Simulation summary

intermetallic Hf5Ni3 (No. 123)
functional: HSE06
volume: 17.6 Å³/atom

BaO6S2 (No. 146)
functional: rVV10
cell parameter a: 6.219 Å
mass density: 2.795 g/cm³
nearest-neighbor distance averaged over all atoms: 1.618 Å
average distance d_avg from S to the 3 nearest atoms: 1.481 Å

L12 Co3Ti (No. 221)
functional: r2SCAN
remark: doubtful
cell parameter a: 3.586 Å
mass density: 8.090 g/cm³
nearest-neighbor distance averaged over all atoms: 2.536 Å
minimum first-shell distance around Ti: 2.536 Å
first-shell Ti bond distance (max.): 2.536 Å
experiment: a = 3.571 Å (diffraction)

Na3LuF6 (R3)
functional: HSE06
volume: 14.6 Å³/atom

AgF5ORb2Zr (No. 107)
functional: r²SCAN+D3(BJ)-ATM
volume: 17.8 Å³/atom

intermetallic LaMgAg (No. 139)
functional: HSEsol
calculated electronic band gap: 0.00 eV

ordered SnS1.5Te0.5 (No. 31)
functional: rVV10
volume: 26.6 Å³/atom

barium magnesium telluride Ba4MgTe5 (No. 166)
functional: PET-OMat-S (machine-learned potential)
volume: 40.6 Å³/atom

Rb2LiIrBr6 (P-3m1), -2.4% biaxial strain in the (11-20) plane
functional: HSE06
calculated lowest direct bandgap: 3.101 eV

francium manganese chloride Fr2MnCl6 (No. 225)
functional: PBEsol
total magnetic moment per atom: 0.33 μB per atom

GeN2OSi (No. 1), (001) plane strained biaxially by +1.5%
functional: HSE06
cell parameter a: 5.365 Å
cell length b: 5.543 Å
c-axis length: 5.682 Å
mass density: 3.836 g/cm³
nearest-neighbor distance averaged over all atoms: 1.707 Å
minimum first-shell distance around Si: 1.640 Å

S5SeSn3 (No. 146)
functional: rVV10
softest optical mode frequency at q = 0 (negative if unstable): 64.45 cm^-1

NaPSe2 (No. 160)
functional: PBEsol
elastic constant C33: 83.44 GPa
elastic constant C44: 18.24 GPa
VRH Poisson's ratio: 0.269
polycrystalline longitudinal elastic wave velocity v_l: 4.511 km/s
v_t (polycrystal): 2.534 km/s
Debye temperature from elastic wave velocities: 303.3 K

RbK4CuO2Se (P4/mmm)
functional: HSE06
calculated electronic band gap: 2.58 eV

BaK2SnS2Se2 (C2)
functional: PBEsol
remark: doubtful
hole eff. mass (directional harmonic avg.): 0.804 m_e

Mg2Ge4Te2SSe3 (Cm)
functional: PET-OMAD-S (machine-learned potential)
formation energy per atom: -0.48 eV per atom

BaAgBi (P63/mmc)
functional: PET-OMat-S (machine-learned potential)
softest optical mode frequency at q = 0 (negative if unstable): 20.83 cm^-1

gold indium antimonide Au3InSb (No. 187)
functional: WC
calculated electronic band gap: 0.00 eV

zirconium tin platinum selenide ZrSnPt3Se10 (No. 156)
functional: r²SCAN+D3(BJ)
formation energy per atom: -0.67 eV per atom

LiNbO3-type O3SnZn (No. 161), +1.5% strain applied along the [1-100] axis
functional: r2SCAN
softest optical mode frequency at q = 0 (negative if unstable): 108.5 cm^-1
relative permittivity ε_r (electronic contribution, averaged over directions): 4.353
zero-frequency electronic refractive index (directional average): 2.087

La6S2Sb3Se (No. 12)
functional: PBEsol
formation energy per atom: -1.65 eV per atom

SnS (Pnma), +2.4% uniaxial strain along [001], other dimensions held
functional: optB86b-vdW
calculated lowest direct bandgap: 0.945 eV
experiment: unstrained SnS (orthorhombic, Pnma): smallest direct gap 1.3 eV

intermetallic Mg4ScAg (No. 123)
functional: TM
volume: 20.7 Å³/atom

TiSeTe (P63mc)
functional: HSE06+D3(BJ)
calculated electronic band gap: 0.00 eV